Calculated properties

LaPd2Ga3 (space group P6/mmm) by r²SCAN -> mean atomic volume 18.3 A^3/atom; vs experiment: volume 18.29 Å³/atom (diffraction)
Ta2GeC (space group P6_3/mmc), (0001) surface by r²SCAN -> surface energy γ 2.27 J m-2
CoTe3 (space group P-31m), (3-1-21) surface, without spin polarization by r²SCAN+rVV10 -> surface energy γ 0.56 J m-2
TlMg11Se8S4 (space group P1), (001) surface by r²SCAN -> surface energy γ 0.54 J m-2
Zn2NiO4 (space group C2/m) by r²SCAN -> K0 182 GPa
Cu3Ge2Nb2O12 (space group P1), (1-11) surface by r²SCAN+U -> surface energy γ 0.88 J m-2
CaGe38TcTe8Se32 (space group P1) by r²SCAN -> K0 14 GPa
Cu2HgSiSeS3 (space group Cm), (001) surface by r²SCAN (remark: may be polar) -> surface energy γ 0.86 J m-2
Sr3PbGa8S16 (space group Fddd) by r²SCAN -> net magnetization 0.00 μB/atom
Si2BC2P (space group Cmc2_1), (310) surface by r²SCAN+rVV10 -> E_vac − E_VBM 5.27 eV
Sr2Ca3V3O13 (space group P-1) by r²SCAN+U -> net magnetization 0.00 μB/atom
CoNi5RuPt5 (space group Pmmm) by r²SCAN -> net magnetization 0.88 μB/atom
rock salt cerium(III) nitride, O in dilute solid solution by r²SCAN -> enthalpy of solution of O substituting for N -6.51 eV, ΔH_sol(O on N site) at saturation -0.01 eV, relaxation volume of O on the N site -0.2 Å3
Gd12Al17Si3O45N3 (space group P1) by r²SCAN -> K0 186 GPa
MnGa3Nb11WO36 (space group P1) by r²SCAN -> formation energy per atom -2.63 eV per atom
Ni2Zn3Sn2 (space group P63/mmc) by a learned potential, on a structure that the potential relaxed and DFT didn't -> volume of the MLFF-optimized structure without DFT optimization 17.47 A^3/atom, energy of formation ΔEf from a machine-learned interatomic potential at the geometry optimized with that potential rather than DFT -0.118 eV per atom, energy relative to competing phases from a machine-learning potential, on a geometry optimized with the potential but not with DFT 114 meV atom⁻¹
half-Heusler FeNiSb by r²SCAN -> formation energy per atom -0.06 eV per atom
NaBaB5O9 (space group P2_1/c) by GW (G0W0 from r²SCAN) -> theoretical band gap Eg 8.20 eV
ordered Sm2Cd0.5Zn0.5PdO6 (space group P-1) by r²SCAN -> formation energy per atom -2.36 eV per atom
β′-molybdic anhydride, (001) surface, on: anion by r²SCAN -> H adsorption energy at an anion site -0.72 eV
In3TiSe3S2 (space group P3) by r²SCAN+rVV10 -> net magnetization 0.00 μB/atom
half-Heusler TiPtGe by HSE06 -> theoretical band gap Eg 1.65 eV
Bi2MoO6 (space group Pca21) by r²SCAN -> formation energy per atom -1.75 eV per atom
SrPd3Ti4O12 (space group Im-3), (211) surface by r²SCAN -> surface energy γ 1.23 J m-2
manganese aluminum (space group C2/m) by r²SCAN -> largest atomic magnetic moment 3.39 μ_B, magnetic polarization J 0.00 T, spin polarization ratio at the Fermi energy (absolute value) 0.00 %, energy of the lowest non-ferromagnetic order relative to the ferromagnetic state -44 meV per magnetic atom; vs experiment: MnAl (L1_0, P4/mmm): saturation magnetisation 0.704 T (298 K); MnAl (τ, P4/mmm): ordered moment 1.94 μB (for Mn)
CuPtO2 (space group Pmna) by r²SCAN -> largest atomic magnetic moment 0.58 μ_B, magnetic polarization J 0.00 T, energy of the lowest non-ferromagnetic order relative to the ferromagnetic state -33 meV per magnetic atom
Ag2Hg2In (space group P-3m1) by r²SCAN -> crystal density 11.46 g/cc, E_hull (compound itself excluded from the hull) 71 meV atom⁻¹, crystal binding energy relative to isolated atoms 1.78 eV per atom, total density of states (TDOS) at EF 0.28 per eV per atom
YAu3Sc2O6 (space group P6_3/mcm) by HSE06 -> mean atomic volume 14.7 A^3/atom
Rh6RuTe8 (space group P-3m1) by r²SCAN+rVV10 -> crystal density 9.27 g/cc, E_hull (compound itself excluded from the hull) 79 meV atom⁻¹, crystal binding energy relative to isolated atoms 4.44 eV per atom, total density of states (TDOS) at EF 0.76 per eV per atom
ordered Sn0.25Ge0.75O2 (space group P-42_1m) by r²SCAN -> mean atomic volume 10.0 A^3/atom
α-ZrSi (space group Pnma), elements: metals by GGA-PBEsol -> lowest formation energy of an AB + BA antisite defect pair 5.42 eV
Hf3Mo2Si4 (space group P2_12_12_1), Cu in dilute solid solution by r²SCAN -> ΔH_sol(Cu) 0.53 eV, E_sol(Cu) at the solubility limit 0.81 eV, change in crystal volume on incorporating a single copper impurity -7.5 Å3, change in heat of solution ΔH_sol on going from the elemental reference to saturation 0.28 eV